crystal, symmetry, lab value, theory, remark, result
AlZrNi2, Fm-3m, -, LDA, -, atomic volume 13.5 Å³ per atom
smithsonite (zinc(II) carbonate), -, -, r2SCAN+D3, -, isotropic modulus of rigidity 60.1 GPa; isotropic modulus of elasticity E 158 GPa; polycrystalline Poisson's ratio ν 0.313; elastic stiffness coefficient c11 277 GPa; elastic stiffness coefficient c12 123 GPa; elastic stiffness coefficient c13 88.1 GPa
W10O29, P2/m, -, vdW-DF-cx, -, site-resolved spin magnetic moment of W 0.00 μB
α-tricadmium diarsenide, I41/acd, "volume 25.36 Å³/atom (100 K, diffraction)", PBE+D3, -, atomic volume 25.6 Å³ per atom
O'3-NaNiO2, C2/m, -, optB88-vdW, -, ΔEf -1.36 eV per atom
alpha-bismuth sesquioxide, P21/c, "band gap 2.8 eV (α, monoclinic)", MS2, -, computed band gap Eg 2.34 eV
NaBO2 (sodium metaborate), R-3c, formation enthalpy -977 kJ/mol (298 K), "MACE-MPA-0 (a learned potential that was trained on PBE), at its own relaxed structure and not DFT's", -, ΔEf -2.23 eV per atom
SrHfO3 (strontium hafnium oxide), Pnma, "a = 4.069 Å (perovskite, pseudocubic one-formula cell, on the paper's own axes)", r2SCANh, -, cell parameter a 5.787 Å; lattice parameter b 8.153 Å; lattice parameter c 5.758 Å
LaV2Al20, Fd-3m, "volume 16.99 Å³/atom (293 K, diffraction)", optB88-vdW, -, atomic volume 17.0 Å³ per atom
double perovskite cesium sodium iron chloride, -, -, RPBE, in its own antiferromagnetic order, net spin moment 0.00 μB/atom
CdEuGeS4, Ama2, -, BLYP, -, ΔEf -0.98 eV per atom
calomel (mercury monochloride), -, formation enthalpy -265.22 kJ/mol for Hg2Cl2 (298 K), PBEsol, -, ΔEf -0.58 eV per atom
α-Sn, Fd-3m, "zone-centre LO phonon 200 cm⁻¹ (298 K, semiconducting form)", RPBE, "the same as without the splitting, since it has no polar mode", NAC-corrected ω_max at Γ 167 cm⁻¹
zincblende boron monoarsenide, -, "zone-centre TO phonon 695 cm⁻¹ (zinc blende, Raman scattering)", BLYP, -, TO(Γ) frequency 653 cm⁻¹
rutile osmium(IV) oxide, -, volume 10.75 Å³/atom (diffraction), B3LYP, -, atomic volume 11.1 Å³ per atom
Cr3C2 (trichromium dicarbide), Pnma, -, optB88-vdW, -, site-resolved spin magnetic moment of Cr 0.00 μB; site-resolved spin magnetic moment of C 0.00 μB